DFT results

monoclinic hafnium tin oxide HfSnO$_{4}$ (space group Pm) / HSEsol (remark: doubtful: the cells may differ in a second way, such as a distortion that only some of them made, so their differences needn't come from the stated change) / calculated bandgap energy: 3.75 eV
cubic sodium niobium oxide NaNbO$_{3}$ (space group Pm$\bar{3}$m), at 4 gigapascals / SCAN0 / calculated direct gap E$_{g}$,dir: 5.008 eV; vs experiment: NaNbO3 (Pbcm) at ambient pressure: smallest direct gap = 4.45 eV (295 K, spectroscopic ellipsometry)
SnZrSe2Te2 (space group C2/m) / r²SCAN+D3(BJ) (remark: doubtful: it relaxed to a cell whose proportions differ from the given one's by over 8%) / density of states within about 0.2 eV of the Fermi energy: 0.377 states/eV per atom / Hill-averaged shear modulus G$_{H}$: 10.37 GPa / aggregate Young's modulus Y (VRH): 26.86 GPa / ν$_{VRH}$: 0.295
hexagonal NbAg$_{2}$ intermetallic (space group P6/mmm) / SCAN / density of states within about 0.2 eV of the Fermi energy: 0.274 states/eV per atom / Fermi velocity averaged over the Fermi surface: 5.396 10⁵ m/s
hexagonal Mg$_{2}$CoSn intermetallic (space group P6$_{3}$/mmc), (0001)-plane biaxial strain: -0.5% / DFT-PBEsol / density of states within about 0.2 eV of the Fermi energy: 0.548 states/eV per atom / E(ε) − E(0): 0.488 meV/atom / mean biaxial stress (tension positive): -1.139 GPa
cubic Sr$_{2}$VGeO$_{6}$ (space group Fm$\bar{3}$m) / DFT-PBEsol / density of states within about 0.2 eV of the Fermi energy: 0.426 states/eV per atom / spin polarization near the Fermi level: 100 % / largest local spin magnetic moment μ$_{spin}$: 0.967 μ_B
Fe4O5 (space group Cmcm) / DFT-HSE06 (remark: not the ground state; doubtful: it includes the strain energy of another functional's geometry) / ΔH$_{f}$: -1.46 eV per atom
SnTe2 (space group P63mc) / r²SCAN+D3(BJ) / density of states within about 0.2 eV of the Fermi energy: 0.334 states/eV per atom
MgIn2HfO6 (space group R-3) / SevenNet-l3i5 (machine-learned potential) (remark: without LO-TO splitting) / highest Γ-point phonon frequency: 660 cm-1
AgCu5 (space group P-62m) / DFT-PBEsol / lowest optical phonon frequency at Γ (imaginary shown as negative): 102.7 cm-1
Sr2Au6In (space group Fm-3m) / DFT-r2SCAN / crystal density: 11.35 g/cm^3 / avg. NN distance r$_{NN}$: 2.865 Å / unit-cell parameter a: 9.514 Å / ⟨d⟩ from the In site to its 6 NNs: 2.718 Å
trigonal VTaSiC$_{3}$ (space group P3m1), ε_[1$\bar{1}$00] = -1%, uniaxial / DFT-PBEsol / V/N: 11.8 Å³/atom
orthorhombic TaVAl$_{6}$ intermetallic (space group Cmmm), (010)-plane biaxial strain: +1% / DFT-r2SCAN / longest center-to-vertex distance in the V coordination polyhedron: 2.846 Å / ε$_{⊥}$ (normal to the (010) plane): -0.265 %
Li3In (space group I4/mmm), on the lattice of Pd3In / r²SCAN+SOC / density of states within about 0.2 eV of the Fermi energy: 0.335 states/eV per atom / Fermi velocity averaged over the Fermi surface: 9.061 10⁵ m/s
Zn2GeAs3 (space group Cm), on the lattice of Zn2SnAs3 / MVS / density of states within about 0.2 eV of the Fermi energy: 0.464 states/eV per atom
monoclinic KO$_{3}$Br (space group P2$_{1}$/m) / SevenNet-0 (machine-learned potential) / ΔH$_{f}$: -0.71 eV per atom; vs experiment: KO3Br (R3m): formation enthalpy = -360.2 kJ/mol (298 K)